EAM (force field) predicts that Ni2CuAl3 (Cmmm) (at 5 GPa) has a volume of 12.9 Å³ per atom.

PET-OMat-S (machine-learned potential) gives MgCd3Zn2Se6 (P3m1) (+2.4% biaxial strain in the (11-20) plane) a volume of 28.0 Å³ per atom.

r²SCAN predicts that Y2Ru3Ni (R-3m, rhombohedral) has a volume of 17.0 Å³ per atom.

WC gives Si7Ge9 (P3m1) (+2.4% uniaxial strain along [0001]) a volume of 22.0 Å³ per atom.

r²SCAN predicts that Sr2ScSbO6 (C2/m, monoclinic) has a volume of 13.0 Å³ per atom.

PET-OMat-S+D3(BJ) (machine-learned potential) predicts that NaAg2ScCl6 (R-3, rhombohedral) ([1-100] axis strained uniaxially by +2%) has a volume of 23.6 Å³ per atom.

HSE06 gives Sr2FeO2F2 (I4/mmm, tetragonal) a volume of 14.9 Å³ per atom.

rigid-ion Morse (force field) gives B8 BaO a volume of 20.9 Å³ per atom.

optB88-vdW gives HgZnS2 (Pna21, orthorhombic) ((001) in-plane biaxial strain of +1%) a volume of 23.7 Å³ per atom.

SCAN+rVV10 predicts that CsSnBr3 (I4/mcm) has a volume of 38.1 Å³ per atom.

SG4 gives K2ScRuO6 (Fm-3m, cubic) a volume of 12.5 Å³ per atom.

GGA-PBEsol predicts that BiNbO4 (C2/c, monoclinic) has a volume of 13.0 Å³ per atom. Experimentally, BiNbO4 (P-1) has a volume of 13.55 Å³/atom (diffraction).

r²SCAN gives Ta2C (Fd-3m, cubic) a volume of 13.9 Å³ per atom. Experiment gives Ta2C (P-3m1) a volume of 13.77 Å³/atom (293 K, diffraction).

GGA-PBEsol gives Ba2SrPbSe4 (P2/m, monoclinic) a volume of 32.0 Å³ per atom.

GGA-PBEsol gives CsBaAs (P4/nmm, tetragonal) a volume of 43.4 Å³ per atom.

B1WC gives In2AlBAs4 (Amm2, orthorhombic) (at 3 gigapascals) a volume of 21.6 Å³ per atom.

GGA-PBEsol predicts that WPtAg (P4/nmm, tetragonal) ((001) in-plane biaxial strain of -1.2%) has a volume of 15.5 Å³ per atom.

r2SCAN+rVV10 predicts that AuAs (P4/nmm) has a volume of 19.0 Å³ per atom.

SevenNet-0 (machine-learned potential) gives La2Pd2O5 (P42/m, tetragonal) a volume of 14.3 Å³ per atom. Measurements on it find a volume of 14.05 Å³/atom (diffraction).

r²SCAN predicts that MgLuNO (Pmma) has a volume of 13.6 Å³ per atom.

Stillinger-Weber (force field) predicts that 15R-ZnS ((0001) in-plane biaxial strain of +1.6%) has a volume of 20.0 Å³ per atom. Experiment gives unstrained ZnS (15-layer polytype, R3m) a volume of 19.85 Å³/atom (diffraction).

GGA-PBEsol gives SnCd3SSe3 (R3m) a volume of 22.5 Å³ per atom.

GGA-PBEsol gives Y2S3 (R-3) a volume of 25.7 Å³ per atom. Measurements on Y2S3 (P21/m) find a volume of 23.57 Å³/atom (293 K, diffraction).

GGA-PBEsol gives chalcopyrite ZnSnN2 (at 5 gigapascals) a volume of 13.0 Å³ per atom.

GGA-PBEsol predicts that NaInGeO4 (I-4, tetragonal) has a volume of 16.2 Å³ per atom.

PET-OMat-S (machine-learned potential) gives Zr4Si2CN (P-3m1, trigonal) a volume of 15.9 Å³ per atom.

r²SCAN gives CuSb2 (Pnnm, orthorhombic) a volume of 23.1 Å³ per atom.

r2SCAN0 predicts that Na4Sn2Se3STe2 (P1, triclinic) has a volume of 33.6 Å³ per atom.

r²SCAN gives Ca2AlSi (Amm2, orthorhombic) a volume of 26.0 Å³ per atom.

r²SCAN predicts that Co2SbAsS2 (P21, monoclinic) ([001] axis strained uniaxially by +3%) has a volume of 15.8 Å³ per atom.

HSE06 gives Y4MnFeZn2C2 (I4/mmm, tetragonal) (remark: doubtful) a volume of 19.5 Å³ per atom.

BLYP+D4 gives Be2Hg2STe3 (Pmm2, orthorhombic) a volume of 26.0 Å³ per atom.